First-principles data

CdZn3Te4 (P-4m2, #115), neutral zinc on the cadmium site, 32-atom supercell, referenced to the pure elements by DFT-HSE06 (remark: doubtful: it includes the strain energy of another functional's geometry) -> E_form -0.11 eV
LaAuAs (P63/mmc), (11-20) surface, 6.6 Å film by DFT-HSE06 -> calculated E_gap 0.00 eV
monoclinic europium(II) iodide, tellurium incorporated on the iodine sublattice (4-fold site), substitution level 1/16 by DFT-PBEsol -> a-axis length 7.466 Å, unit cell dimension b 8.035 Å, lattice parameter c 7.768 Å, mean dopant-site bond length (CN = 4) 3.158 Å, volumetric strain based on volume per atom -0.531 %
BaInCrF6 (P3m1, #156), neutral indium on the barium site, simulation box of 54 atoms by PBEsol+DMFT -> largest local d moment surviving at long times in the paramagnet 2.934 Bohr magnetons, highest instantaneous on-site magnetic moment of the d electrons 3.020 Bohr magnetons
MgNi2Al (Fm-3m, #225), neutral nickel on the aluminum site, simulation box of 32 atoms by r²SCAN-L -> average DOS within approximately ±0.4 eV of the Fermi level 0.607 states/eV per atom
TiTaPt2Al4 (Pmm2, #25), neutral tantalum on the aluminum site (site 2 of 4), 32-atom supercell, referenced to the pure elements by DFT-r2SCAN -> E_form 0.11 eV
Sr4Pt2Au (R-3m), (10-11) surface, 8.8 Å film by DFT (LDA) -> average DOS within approximately ±0.2 eV of the Fermi level 0.723 states/eV per atom
HfZr4C4N (I4/mmm, #139) by DFT-PBEsol -> C33 521.1 GPa, C44 171.0 GPa, VRH Poisson's ratio 0.199, longitudinal sound velocity vl (polycrystalline) 7.811 km/s, speed of sound (shear waves, polycrystal) 4.787 km/s, θD^el 678.5 K
Hf3TaS7Se (P3m1, #156) by DFT (LDA) (remark: doubtful) -> average DOS within approximately ±0.4 eV of the Fermi level 0.227 states/eV per atom
Y4Ru2Ag (R-3m, #166) by PET-OMat-S (machine-learned potential) (remark: without LO-TO splitting) -> highest Γ-point phonon frequency 175 cm^-1
IrWO5 (Amm2, #38), fluorine incorporated on the oxygen sublattice (next to 2 Ir and 1 W), substitution level 1/20 by DFT-r2SCAN -> a-axis length 3.764 Å, unit cell dimension b 3.936 Å, lattice parameter c 12.40 Å, mean dopant-site bond length (CN = 3) 2.153 Å, volumetric strain based on volume per atom 0.991 %
Zr3Pd4P4 (Immm, #71) by DFT-r2SCAN -> average DOS within approximately ±0.4 eV of the Fermi level 0.361 states/eV per atom
Pd8In (I4/mmm, #139), (110) surface, 11.8 Å slab by DFT-HSE06 -> average DOS within approximately ±0.2 eV of the Fermi level 0.770 states/eV per atom
Mn2Ga5 (P4/mbm, #127) by DFT-PBEsol -> average DOS within approximately ±0.4 eV of the Fermi level 0.452 states/eV per atom, spin polarization around the Fermi energy -20.85 %, largest atomic spin magnetic moment 2.153 Bohr magnetons [lab value: ordered moment 1.777 μB (for Mn, neutron diffraction)]
CaGa2SiN4 (I-42m, #121) by GW (G0W0@r²SCAN) -> calculated E_gap 3.24 eV
PbCd7S8 (Amm2, #38), neutral cadmium vacancy defect (site 3 of 4), simulation box of 32 atoms by r²SCAN+rVV10 -> calculated widest DOS gap near the Fermi level EF 0.789 eV, calculated highest occupied to lowest unoccupied eigenvalue gap 0.000 eV
Au3Cu (Pmmn, #59), nickel incorporated on the gold sublattice (site 2 of 2), substitution level 1/24 by DFT-PBEsol -> energy of substitution 0.29 eV
HfRuNiSi2 (I-4m2, #119), (100) surface, 7.6 Å slab by DFT-PBEsol -> electron work function 4.64 eV
Cd3S2Te (Imm2, #44), (010) surface, 6.4 Å slab by Stillinger-Weber (force field) -> surface formation energy 0.85 J m-2
Be2HgZnSe4 (Cm, #8), (010) surface, 9.7 Å slab by DFT-r2SCAN -> electron affinity χ 3.78 eV
Sn4PtS2Se8 (P3m1) by r²SCAN+rVV10 -> calculated widest DOS gap near the Fermi level EF 0.318 eV, calculated highest occupied to lowest unoccupied eigenvalue gap 0.318 eV
Ag3GaAl2 (Pmmn, #59), (010) surface, 4.4 Å slab by DFT (LDA) -> average DOS within approximately ±0.2 eV of the Fermi level 0.463 states/eV per atom
BaScP2O8 (P-3m1, #164), neutral barium interstitial, 36-atom supercell, referenced to the pure elements by SevenNet-l3i5 (machine-learned potential) -> E_form -8.03 eV
diindium pentatelluride (C2/m, #12) by HSE06+D3 -> a-axis length 13.86 Å, unit cell dimension b 4.307 Å, lattice parameter c 10.12 Å, mass per unit volume 5.814 g/cc, nearest-neighbor distance averaged over all atoms 2.804 Å, conventional unit cell angle β 124.9 degrees
cadmium telluride (P42/mnm, #136), (100) surface, 11.9 Å slab by DFT-r2SCAN -> calculated minimum direct band gap 1.745 eV [lab value: bulk CdTe (cubic, F-43m): band gap 1.44 eV (direct)]
stannite-type Cu2HgSnS4, cobalt incorporated on the mercury sublattice, substitution level 1/4 by DFT-HSE06 -> calculated widest DOS gap near the Fermi level EF 0.963 eV, calculated highest occupied to lowest unoccupied eigenvalue gap 0.963 eV, total magnetic moment per cell 3 Bohr magnetons, largest atomic spin magnetic moment 2.594 Bohr magnetons [lab value: undoped Cu2HgSnS4 (I-42m): optical gap 0.9 eV (at an unstated temperature)]
FePt3Ga (C2/c, #15) by DFT-r2SCAN -> average volume per atom 14.6 Å^3/atom
Al5PSb4 (R3m) by DFT-PBEsol -> heat of formation -0.16 eV atom⁻¹
AuCu2NiSn2 (C2/m, #12) by SevenNet-l3i5 (machine-learned potential) -> heat of formation -0.11 eV atom⁻¹
MgZnSi2P4 (I-4), Se substituting for P, 1 in 16 by DFT-r2SCAN -> a-axis length 5.549 Å, lattice parameter c 10.42 Å, mean dopant-site bond length (CN = 4) 2.525 Å, volumetric strain based on volume per atom 0.728 %
Ti4Al (Imma, #74), (100) surface, 8.8 Å slab by DFT-HSE06 -> calculated E_gap 0.00 eV
V4AuCuC2 (P-6m2, #187), (11-20) surface, 5.8 Å slab by DFT-PBEsol -> average DOS within approximately ±0.2 eV of the Fermi level 0.990 states/eV per atom